rock-salt germanium(II) telluride by DFT-r2SCAN => volume per atom 26.4 Å3/atom; vs measured: volume = 27.16 Å³/atom (diffraction)
rhombohedral LaTaO2Te2 [R-3m, No. 166] by SevenNet-l3i5 (machine-learned potential) => Voigt–Reuss–Hill shear modulus 28.90 GPa, polycrystalline Young's modulus (Hill) 79.80 GPa, stiffness matrix element C11 148.0 GPa, stiffness matrix element C12 88.93 GPa, stiffness matrix element C13 88.59 GPa, stiffness matrix element C33 178.2 GPa
Sc2O3 [C2/m], -2.4% uniaxial strain along [001] by rigid-ion Morse (force field) => volume per atom 12.1 Å3/atom; vs measured: unstrained Sc2O3 (Ia-3): volume = 11.80 Å³/atom (diffraction)
ZnGeN2 [R3m] by DFT-PBE => volume per atom 12.0 Å3/atom; vs measured: ZnGeN2 (Pna21): volume = 11.40 Å³/atom (diffraction)
tetragonal In2GaAs3 [I-4m2, No. 119], -1.2% (001) biaxial strain by DFT-PBEsol => strain energy Es 2.095 meV atom⁻¹, average in-plane normal stress (+ tensile, − compressive) -1.042 GPa
monoclinic Cd2TeSe [Cm, No. 8], uniaxial [010] strain of -1.5% by HSE06@PBE => computed band gap 1.10 eV
trigonal MgNiO2 [P3m1, No. 156] by PBEsol+U => computed band gap 2.58 eV
rhombohedral La2FeAl3 [R-3m, No. 166] by PET-OMat-S (machine-learned potential) => formation energy per atom -0.31 eV atom⁻¹
trigonal ZnAl2SnO6 [P-3m1, No. 164], +1% (0001) biaxial strain by SevenNet-l3i5+D3(BJ) (machine-learned potential) (remark: without LO-TO splitting) => highest optical phonon frequency at Γ 870 1/cm
orthorhombic MnFeNi2 [Pmmm, No. 47] by PET-OMat-S (machine-learned potential) (remark: not the ground state; doubtful: it relaxed to a cell whose proportions differ from the given one's by over 8%) => Voigt–Reuss–Hill shear modulus 61.02 GPa, polycrystalline Young's modulus (Hill) 158.4 GPa
cubic Y4MgZnS8 [F-43m, No. 216], uniaxial [111] strain of -0.75% by HSE06@PBE => computed band gap 2.16 eV
rhombohedral Ba2LaRuO6 [R-3, No. 148] by DFT-PBEsol => formation energy per atom -2.47 eV atom⁻¹